We ran HSE06@PBE on tribarium silicate (Ba3SiO5) [I4/mcm] and found that its calculated electronic band gap is 5.08 eV.
We ran LDA on Hf3Sb [P63/mmc] and found that its calculated electronic band gap is 0.00 eV.
When the (10-10) face of NiAs-type nickel antimonide (thickness t = 3.4 Å) is calculated with r²SCAN, the calculated electronic band gap is 0.00 eV.
We ran r²SCAN+rVV10 on W3GeSi5 [Fmm2] and found that its calculated electronic band gap is 0.00 eV.
When TaCu3TeSe3 [R3m] is calculated with PBEsol, the calculated electronic band gap is 1.33 eV.
When a two-dimensional crystal of CdI2-type tin(IV) selenide (thickness of 5 layers) is calculated with HSE06@PBE, the calculated electronic band gap is 1.10 eV. As measured, bulk SnSe2 (P-3m1) has a band gap of 1.23 eV (piezoreflectance and absorption).
When Co2GeS2Se [P21] is calculated with PBE (remark: doubtful: the gap is so narrow that the bands may be crossed or inverted), the calculated electronic band gap is 0.07 eV.
When Na4SiGeO6 [Cm] is calculated with PBE0@PBE, the calculated electronic band gap is 5.92 eV.
When SnNiTi2 [Ama2] is calculated with PBE, the calculated electronic band gap is 0.00 eV.
We ran HSE06 on the (010) face of In5NP3As [Imm2] (thickness t = 6.1 Å) and found that its calculated electronic band gap is 0.70 eV.
We ran HSE06 on BaPbSr2Hf4O12 [I4/mmm] and found that its calculated electronic band gap is 4.69 eV.
We ran HSE06@PBE on 14H-cadmium(II) iodide and found that its calculated electronic band gap is 3.12 eV. Experiment gives CdI2 (phase not stated) a band gap of 3.1 eV (bulk).
When the (0001) face of D019 InTi3 (thickness t = 4.7 Å) is calculated with revPBE, the calculated electronic band gap is 0.00 eV.
When a two-dimensional crystal of bismuth iodide (BiI3) is calculated with SCAN, the calculated electronic band gap is 2.78 eV.
We ran r²SCAN on the (100) face of zirconium silicon selenide (ZrSiSe) [P4/nmm] (thickness t = 9.0 Å) and found that its calculated electronic band gap is 0.00 eV.
When Ti3ZrO8 [I-42m] is calculated with LDA, the calculated electronic band gap is 2.50 eV.
We ran revPBE on LuAg2B6 [Cmmm] and found that its calculated electronic band gap is 0.00 eV.
When ZnS [P42/mnm] is calculated with GLLB-SC, the calculated electronic band gap is 3.88 eV. Experimentally, ZnS (cubic, F-43m) has a band gap of 3.8 eV (single crystal).
When HfSeTe [P-3m1] is calculated with r²SCAN, the calculated electronic band gap is 0.00 eV.
When tetragonal hafnia is calculated with PBEsol, the calculated electronic band gap is 4.58 eV. As measured, HfO2 (phase not stated) has a band gap of 6.0 eV.
We ran HSE06 on Sc3AlN4 [R-3m] and found that its calculated electronic band gap is 1.25 eV.
We ran revPBE on a two-dimensional crystal of Cr2I5Cl and found that its calculated electronic band gap is 1.29 eV.
We ran HSE06@PBE on the (010) face of AlNa3GeSe [Ima2] (thickness t = 13.8 Å) and found that its calculated electronic band gap is 0.96 eV.
When a two-dimensional crystal of SnHf3S6Se2 is calculated with SCAN, the calculated electronic band gap is 0.43 eV.